Calculated properties

Al₂GaLuO₆ (R3, No. 146), +2.4% biaxial strain in the (10-10) plane by CHGNet 0.3.0 (machine-learned potential) => strain energy 9.001 meV/atom, avg. in-plane stress (+ = tension) 5.355 GPa
Bi₂Sc₂Te₃ (R3̄m, No. 166) by PBE+D3(BJ) => mean atomic volume 29.3 Å3/atom
ordered K₀.₅Li₀.₅TaO₃ (R3, No. 146) by PBE0@PBE => calculated lowest direct bandgap 5.148 eV
SnCdAs₂ (R3̄m, No. 166) by DFT-PBEsol => mean atomic volume 22.3 Å3/atom
MnP-type NiGe, +0.75% biaxial strain in the (001) plane by DFT-PBE => mean atomic volume 13.8 Å3/atom [experiment: unstrained NiGe (Pnma): volume = 13.40 Å³/atom (diffraction)]
Mg₃SSeTe (P3m1, No. 156) by DFT-PBEsol => εs 7.6
Mn₂NdP₂ (C2, No. 5) by DFT-PBE => a-axis lattice constant 11.35 Å, lattice parameter b 6.568 Å, lattice parameter c 6.684 Å, lattice angle β of the conventional cell 90.20 degrees
TiZr₂N₃ (C2/m, No. 12) by DFT (LDA) => density of states N(E) averaged over approximately EF ± 0.4 eV 0.347 states/eV per atom
HS (F4̄3m, No. 216) by DFT-r2SCAN (remark: doubtful: it includes the strain energy of another functional's geometry) => ΔE relative to P41212 1014 meV/atom
NiFe₄ (Fmmm, No. 69) by DFT-PBE => density of states N(E) averaged over approximately EF ± 0.2 eV 1.043 states/eV per atom, electron spin polarization in an energy window around EF 4.04 %, maximum local spin moment 2.427 μB
Li (Im-3m) by DFT-r2SCAN => mean atomic volume 21.1 Å3/atom [experiment: volume = 21.05 Å³/atom (20 K, diffraction)]
Al₅Ag₃ (P4/mmm, No. 123), +1% biaxial strain in the (001) plane by EAM (force field) => mean atomic volume 16.8 Å3/atom
InSc₂Y₂N₅ (R3m, No. 160) by DFT-PBEsol => heat of formation -1.52 eV atom⁻¹
In₃TeSeS (Cm, No. 8), at 1.5 GPa by r²SCAN+D3(BJ) => directionally averaged hole effective mass (harmonic mean) 0.256 m₀
GaVTe4 (P-6m2), on the lattice of AlVTe4 by PBE+D3(BJ) => density of states N(E) averaged over approximately EF ± 0.2 eV 0.686 states/eV per atom, electron spin polarization in an energy window around EF -23.79 %, maximum local spin moment 0.820 μB
Mg₃SSe₂ (P3̄m1, No. 164) by PET-MAD-S 1.6 (machine-learned potential) => min. optical phonon freq. at Γ (imag. as negative) 95.04 cm-1
InCu (P6̄m2, No. 187) by DFT-r2SCAN (remark: doubtful) => average vF 10.52 10⁵ m/s
HfSi₄C₅ (I4̄, No. 82) by DFT-PBEsol => directionally averaged hole effective mass (harmonic mean) 1.239 m₀, Hill shear modulus 105.9 GPa, Hill-averaged Young's modulus 270.4 GPa, elastic stiffness c11 318.9 GPa, elastic stiffness c12 131.2 GPa
HfZrVN3 (P3m1), +2.25% shear strain between [11-20] and [0001] by DFT-r2SCAN (remark: doubtful) => density of states N(E) averaged over approximately EF ± 0.2 eV 0.491 states/eV per atom, strain energy 3.269 meV/atom, stress in shear 4.311 GPa
Cd₃SSe₂ (R3, No. 146), +2% biaxial strain in the (0001) plane by DFT-r2SCAN => a-axis lattice constant 7.565 Å, lattice parameter c 20.56 Å, density 5.155 g/cm³, mean nearest-neighbour (NN) spacing 2.611 Å, minimum distance from Se to its nearest neighbors 2.654 Å, distance from selenium to the furthest atom in its first coordination sphere 2.696 Å
VLaO₃ (R3̄c, No. 167) by rSCAN => magnetization M 0.40 μB/atom
Sn2GeSiO8 (Pm) by DFT-PBE (remark: doubtful: it includes the strain energy of another functional's geometry) => heat of formation -1.76 eV atom⁻¹
Ba3Si (P63/mcm) by PBE+D3(BJ) => density 3.433 g/cm³, mean nearest-neighbour (NN) spacing 3.213 Å, a-axis lattice constant 8.078 Å, lattice parameter c 7.534 Å, Si-site bond length averaged over the 6 nearest neighbours 3.213 Å
ordered Si₀.₅Ge₀.₅ (Fm3̄m, No. 225), on the lattice of SiSn by DFT-PBEsol (remark: without LO-TO splitting) => highest phonon wavenumber at q = 0 (without LO–TO splitting) 86 cm-1 [experiment: Si0.5Ge0.5 (diamond-type random alloy, Fd-3m): highest zone-centre phonon = 490 cm⁻¹ (film, 300 K, Raman scattering)]